[r2SCAN] AlB2-type VB2, at 5 GPa: density of states within about 0.2 eV of the Fermi level = 0.371 states/eV per atom, mean Fermi velocity = 5.210 10⁵ m/s, Drude plasma energy (mean over directions) = 6.251 eV, Drude plasma energy (in the basal plane) = 5.892 eV, Drude plasma energy (along c) = 6.912 eV, resistivity times mean free path, ρλ (mean over directions) = 7.158 10⁻¹⁶ Ω m²
[PET-OMAD-S (machine-learned potential)] Cd2TlCa3 (space group #164): shear modulus (Hill average) = 21.39 GPa, Young's modulus (Hill average) = 53.35 GPa, highest zone-centre vibration of the computed cell = 168.8 cm⁻¹, energy of mixing from CaTl and CaCd in the Pm-3m structure = -5.732 meV/atom, Poisson's ratio (Hill average) = 0.247, longitudinal speed of sound in a polycrystal = 3.370 km/s
[PBE0@PBE] B2PSb (space group R3m), -1.5% uniaxial strain along [0001]: calculated band gap = 1.63 eV
[LDA] MoSeTe (space group #160): energy of formation = -0.50 eV/atom
[MACE-MPA-0 (machine-learned potential)] Al3Pt2 (space group #164), +0.5% uniaxial strain along [0001]: volume = 16.2 Å³/atom
[PBEsol] TaNaP2 (space group #166): density of states within about 0.2 eV of the Fermi level = 0.353 states/eV per atom, mean Fermi velocity = 4.830 10⁵ m/s
[PBEsol] LaSe (space group #225), on the lattice of LaS: density of states within about 0.2 eV of the Fermi level = 0.525 states/eV per atom, mean Fermi velocity = 7.541 10⁵ m/s, shear modulus (Hill average) = 40.99 GPa, Young's modulus (Hill average) = 110.7 GPa, elastic constant C11 = 312.3 GPa, elastic constant C12 = 29.11 GPa
[PET-MAD-S 1.6 (machine-learned potential)] ZnBeS2 (space group #156), -1.5% biaxial strain in the (0001) plane: energy relative to the unstrained cell = 4.469 meV/atom, mean in-plane stress, positive in tension = -2.879 GPa
[PBE] clausthalite (PbSe), at 2 GPa: bulk modulus = 56 GPa; vs observed: PbSe (Fm-3m) at ambient pressure: bulk modulus 50 GPa
[PBEsol] Nb2SnC MAX phase (space group P63/mmc): density = 8.446 g/cm³, mean distance to the nearest neighbour = 2.380 Å, lattice constant a = 3.233 Å, lattice constant c = 13.75 Å, mean distance from the Sn site to its 6 nearest neighbours = 2.963 Å; vs observed: density 8.4 g/cm³ (theoretical density from lattice parameters), a = 3.2, c = 13.8 Å
[r2SCANh] quartz (SiO2) (space group #154): calculated band gap = 7.40 eV; vs observed: band gap 8.6 eV (XPS valence edge plus core-level electron energy loss onset)
[Tersoff (force field)] Si7Ge (space group P-43m): energy of mixing from Ge and Si in the Fd-3m structure = 3.062 meV/atom
[PBE] Al3P2As (space group P3m1): volume = 21.8 Å³/atom
[PBEsol] NbVN2 (space group #187): energy of formation = -1.28 eV/atom
[PBEsol] InAlN2 (space group R3m): calculated band gap = 0.81 eV; vs observed: Al0.5In0.5N (alloy, wurtzite, P63mc): optical gap 2.56 eV (film, sputtered on sapphire, degenerate n-type 10^20-10^21 cm-3, Burstein-Moss shifted)
[GW (G0W0 from LDA)] AlSb: calculated smallest direct gap = 2.081 eV; vs observed: smallest direct gap 2.32 eV